{"compound": "LaYAl2O6", "space_group": "R32", "system": "+1.2% biaxial strain in the (0001) plane", "method": "PET-OMAD-S (machine-learned potential)", "volume per atom [Å^3/atom]": 10.8}
{"compound": "WS₂", "system": "sheet, in-plane strain: +3%, biaxial", "method": "HSE06@PBE", "theoretical lowest direct bandgap [eV]": 1.924}
{"compound": "HfZr₂SnO₈", "space_group": "Amm2, orthorhombic", "method": "LAK", "theoretical lowest direct bandgap [eV]": 3.937}
{"compound": "SnPb₂Se₂Te", "space_group": "P3m1, trigonal", "method": "rev-vdW-DF2", "volumetric mass density [g/cm3]": 7.476, "average nearest-neighbor distance ⟨dNN⟩ [Å]": 3.082, "length of lattice vector a [Å]": 4.410, "unit-cell parameter c [Å]": 10.80, "average distance from the Pb site to its 6 nearest neighbors [Å]": 3.129}
{"compound": "CuPt-ordered InGaP₂", "space_group": "R3m, rhombohedral", "method": "PBE", "theoretical energy band gap [eV]": 0.53, "experiment": "band gap = 1.85 eV (CuPt-ordered, 298 K, ordered alloy, smallest gap observed)"}
{"compound": "SrCaTi2O6", "space_group": "I-42m", "method": "MS2", "remark": "doubtful", "electron band mass [mₑ]": 0.85}
{"compound": "GaIn₅N₆", "space_group": "P3m1, trigonal", "system": "under biaxial strain of +3% in the (112̄0) plane", "method": "PBE", "E(ε) − E(0) [meV/atom]": 18.79, "half-trace of the in-plane stress tensor (compression negative) [GPa]": 6.591}
{"compound": "zinc-blende GeC", "space_group": "F4̄3m, cubic", "system": "+3.6% [111] uniaxial strain", "method": "PET-OMAD-S (machine-learned potential)", "volume per atom [Å^3/atom]": 12.2}
{"compound": "3C-SiC", "space_group": "F-43m", "system": "+1.5% biaxial strain in the (111) plane", "method": "PBE", "volume per atom [Å^3/atom]": 10.8, "experiment": "unstrained SiC (F-43m): volume = 10.35 Å³/atom (diffraction)"}
{"compound": "Li₄PdCdAl₂", "space_group": "R3m, rhombohedral", "method": "PBE", "enthalpy of formation [eV atom⁻¹]": -0.37}
{"compound": "Pb₂SSe", "space_group": "R3̄m, rhombohedral", "method": "PW91", "enthalpy of formation [eV atom⁻¹]": -0.64}
{"compound": "RuTiSi₄", "space_group": "R3̄m, rhombohedral", "method": "PBEsol", "volumetric mass density [g/cm3]": 4.713, "average nearest-neighbor distance ⟨dNN⟩ [Å]": 2.468, "length of lattice vector a [Å]": 3.657, "unit-cell parameter c [Å]": 23.85, "average distance from the Ti site to its 8 nearest neighbors [Å]": 2.631}
{"compound": "YSc₄InN₆", "space_group": "C2/m, monoclinic", "method": "SevenNet-0 (machine-learned potential)", "volume per atom [Å^3/atom]": 12.3}
{"compound": "CaPd₂As₂", "space_group": "I4/mmm, tetragonal", "system": "lattice fixed to that of BaPd₂As₂", "method": "rSCAN", "density of states within about 0.2 eV of the Fermi energy [states/eV per atom]": 0.419}
{"compound": "Fe₂Co₃Ni₃", "space_group": "R3̄m, rhombohedral", "method": "SevenNet-0 (machine-learned potential)", "softest optical mode frequency at q = 0 (negative if unstable) [cm⁻¹]": 96.97}
{"compound": "InGaAlN3", "space_group": "Cm", "method": "PET-OMat-S (machine-learned potential)", "isotropic shear modulus μ (Hill approximation) [GPa]": 87.72, "Young's modulus (Voigt–Reuss–Hill average) [GPa]": 221.4}
{"compound": "B2 AlIr", "space_group": "Pm3̄m, cubic", "method": "WC", "mean Fermi speed [10⁵ m/s]": 4.063}
{"compound": "TaNbO₅", "space_group": "I4mm, tetragonal", "system": "at p = 2 GPa", "method": "PBEsol", "volume per atom [Å^3/atom]": 18.6}
{"compound": "NiAs-type RhBi", "space_group": "P63/mmc", "method": "r2SCAN", "remark": "doubtful: differences from other cells or methods may come from unequal k-meshes, smearings or other settings; without LO-TO splitting", "maximum zone-center phonon frequency (no LO-TO splitting) [cm⁻¹]": 199}
{"compound": "Li₈MnO₆", "space_group": "R3̄, rhombohedral", "system": "at p = 2.5 GPa", "method": "LAK", "theoretical energy band gap [eV]": 2.79}
{"compound": "Rb₂O₆IBr", "space_group": "R3m, rhombohedral", "system": "under biaxial strain of +1% in the (101̄0) plane", "method": "r2SCAN", "volume per atom [Å^3/atom]": 18.7}
{"compound": "GaAlAs2", "space_group": "Cm", "system": "+1.6% uniaxial strain along [100]", "method": "GFN1-xTB (tight binding)", "volume per atom [Å^3/atom]": 23.0}
{"compound": "CsCl-type CoHf", "method": "RPBE", "density of states within about 0.2 eV of the Fermi energy [states/eV per atom]": 0.663, "mean Fermi speed [10⁵ m/s]": 4.093, "degree of spin polarisation around EF [%]": 24.24, "largest local magnetic moment (spin contribution) [Bohr magnetons]": 1.020}
{"compound": "wurtzite CdS", "space_group": "P6₃mc, hexagonal", "system": "at p = 3 GPa", "method": "PBE", "length of lattice vector a [Å]": 4.130, "unit-cell parameter c [Å]": 6.726, "volumetric mass density [g/cm3]": 4.828, "average nearest-neighbor distance ⟨dNN⟩ [Å]": 2.526, "shortest interatomic distance involving Cd [Å]": 2.526, "experiment": "CdS (P63mc) at ambient pressure: density = 4.82 g/cm³ (300 K); CdS (hexagonal, P63mc) at ambient pressure: a = 4.136, c = 6.714 Å (300 K)"}
{"compound": "AlB2-type WB₂", "space_group": "P6/mmm, hexagonal", "method": "PET-OMat-S (machine-learned potential)", "enthalpy of formation [eV atom⁻¹]": -0.06}
{"compound": "SnZnO₂", "space_group": "P4mm, tetragonal", "system": "at p = 2 GPa", "method": "HSEsol", "theoretical lowest direct bandgap [eV]": 1.706}
{"compound": "HfS₂", "system": "sheet", "method": "MS2", "ionization potential (IP) [eV]": 6.67}
{"compound": "HfTi₂NiSi₄", "space_group": "Pm, monoclinic", "system": "at p = 15 GPa", "method": "PBE", "DOS(EF) [states/eV per atom]": 0.448}
{"compound": "BiSb₅Te₆", "space_group": "P3m1, trigonal", "method": "PET-OMAD-S+D3(BJ) (machine-learned potential)", "volume per atom [Å^3/atom]": 29.7}
{"compound": "K₂TaNbO₆", "space_group": "P4/mmm, tetragonal", "method": "PBE", "remark": "doubtful", "directional harmonic mean hole mass ⟨1/mh*⟩⁻¹ [mₑ]": 1.818}
{"compound": "Sn₃C₂Ge", "space_group": "P3m1, trigonal", "system": "at p = 2 GPa", "method": "LDA", "density of states within about 0.2 eV of the Fermi energy [states/eV per atom]": 0.248}
{"compound": "Rb₂MgZnF₆", "space_group": "P4/mmm, tetragonal", "method": "PET-OMAD-S (machine-learned potential)", "volume per atom [Å^3/atom]": 13.6}